Computed values

crystal, space group, system, functional, remark, atomic volume [A^3/atom], measured
Sr3Ge2O7, "I4/mmm, tetragonal", +1.5% uniaxial strain parallel to [110], MACE-MPA-0 (machine-learned potential), -, 12.7, -
Ti4O5, "I4/m, tetragonal", "biaxial ε_∥ = -2%, (100) plane", DFT-PBEsol, -, 9.6, -
C2H6Cl5TaSe, "Cmc2_1, orthorhombic", -, rVV10, -, 17.0, -
RbNbP2O8, C2/m, -, AM05, -, 16.2, -
NaSrHfNbO6, "F-43m, cubic", "biaxial ε_∥ = +3%, (001) plane", DFT-PBEsol, -, 13.7, -
MoCu2, "I4/mmm, tetragonal", -, DFT-HSE06, -, 13.0, -
Ca2AgSbS4, "Imma, orthorhombic", "Imma chemical order, 62% hetero-pairs", DFT-r2SCAN, -, 22.1, -
ZnCoO2, "Pmmm, orthorhombic", -, PET-OMat-S (machine-learned potential), doubtful, 10.1, -
Ba3ZrTi2O9, "Amm2, orthorhombic", at p = 3 GPa, DFT-r2SCAN, -, 13.2, -
La2Pt4InSi3, P-4m2, +1% biaxial strain in the (001) plane, DFT-r2SCAN, -, 19.5, -
Co3Ni, P-6m2, -, MEAM (force field), -, 11.0, -
YIrAgAl5, "C2/m, monoclinic", -1% uniaxial strain parallel to [010], DFT-r2SCAN, -, 18.1, -
A15 Nb, -, -, DFT-PBEsol, -, 17.9, Nb (Im-3m): volume 17.98 Å³/atom (diffraction)
Sc2LiAgTe4, "Ima2, orthorhombic", -, DFT-HSE06, -, 26.7, -
BaMgO2, "P4/nmm, tetragonal", -, DFT-PBEsol, -, 14.8, -
LaY3Zn3Ga, R3m, R3m order with 25% unlike pairs, DFT-r2SCAN, -, 23.7, -